According to r2SCAN+rVV10, RbAg₂VSe₄ (I4̄2m) has an enthalpy of formation of -0.63 eV atom⁻¹.
According to r2SCAN+rVV10, Ca₃MnO₄ (Cmc2₁) has a Young modulus of 119 GPa.
At the DFT-HSE06 level, ZnBe5N4 (P3m1) shows a computed bandgap of 3.78 eV.
According to DFT-r2SCAN, NaAu3Se2 (C2/m) has a magnetization M of 0.00 μB per atom.
At the DFT-r2SCAN level, CuMn₂O₄ (C2/c) shows a magnetization M of 0.00 μB per atom.
According to DFT-PBE, Li₂MgI₄ (Fd3̄m) has an enthalpy of formation of -1.12 eV atom⁻¹.
At the DFT-r2SCAN level, Ba₃Al₇ (Cmcm) shows a crystallographic density Dx of 3.38 g/cm^3, an E_coh per atom of 3.37 eV atom⁻¹ and a DOS at the Fermi level of 0.616 per eV per atom.
According to DFT-r2SCAN, Mn₄NiSn₄ (P6₃/mmc) has a magnetization M of 0.00 μB per atom.
At the DFT-r2SCAN level, RbLi(NO3)2 (Cm) shows a V/N of 14.0 Å³/atom.
Measurements on B2O3 (α, hexagonal, P3121) find a band gap of 9.0 eV. According to r2SCAN+rVV10, B2O3 (P21/m) has a computed bandgap of 7.07 eV.
According to DFT-r2SCAN, Ba₃NiS₅ (I4/mcm) has a V/N of 26.7 Å³/atom.
At the DFT-r2SCAN level, V2SnSb3 (Cmcm) shows a V/N of 21.0 Å³/atom.
According to a learned potential, quasi-harmonic to first order, on a structure that the potential relaxed and DFT didn't, NaBaTa₂O₆ (Fm3̄m) has a thermal expansion coefficient along the c axis at 300 K from a machine-learned potential of 5.0 ppm/K.
At the DFT-r2SCAN level, ordered Ba₀.₅Sr₀.₅F₂ (P2₁/m) shows an enthalpy of formation of -4.17 eV atom⁻¹.
Experiment gives FeI2 (P-3m1) a formation enthalpy of -113 kJ/mol (298 K). According to r2SCAN+rVV10, FeI₂ (P4₂/nmc) has an enthalpy of formation of -0.28 eV atom⁻¹.
At the HSEsol level, Na₂CuBe₃As₃ (Imm2) shows a computed bandgap of 1.06 eV.
At the DFT-PBE level, BaCaAl2O5 (P4/mmm) shows a crystallographic density Dx of 4.76 g/cm^3, a formation energy with respect to competing phases of 155 meV per atom and an E_coh per atom of 5.78 eV atom⁻¹.
At the r2SCAN+U level, Mn₂HF₃ (Amm2) shows a V/N of 12.3 Å³/atom.
At the DFT-r2SCAN level, Rb₂Ba₂Bi₄O₁₁ (Pmm2) shows a crystallographic density Dx of 7.56 g/cm^3, a formation energy with respect to competing phases of 6 meV per atom and an E_coh per atom of 4.11 eV atom⁻¹.
According to r2SCAN+rVV10, KBeBi (P6₃/mmc) has a V/N of 29.0 Å³/atom.
According to DFT-r2SCAN, SrS·2H₂O (P4mm) has a crystallographic density Dx of 2.84 g/cm^3, a formation energy with respect to competing phases of 22 meV per atom and an E_coh per atom of 3.85 eV atom⁻¹.
According to r2SCAN+U, LiCoP₃O₉ (P1) has an enthalpy of formation of -2.35 eV atom⁻¹.
At the DFT-r2SCAN level, ZrMnCoPt (F4̄3m) shows a crystallographic density Dx of 10.43 g/cm^3, an E_coh per atom of 5.44 eV atom⁻¹ and a DOS at the Fermi level of 0.34 per eV per atom.
In experiments on VCl3 (R-3), the volume is 22.62 Å³/atom (diffraction). At the r2SCAN+U+rVV10 level, VCl₃ (C2/c) shows a V/N of 23.9 Å³/atom.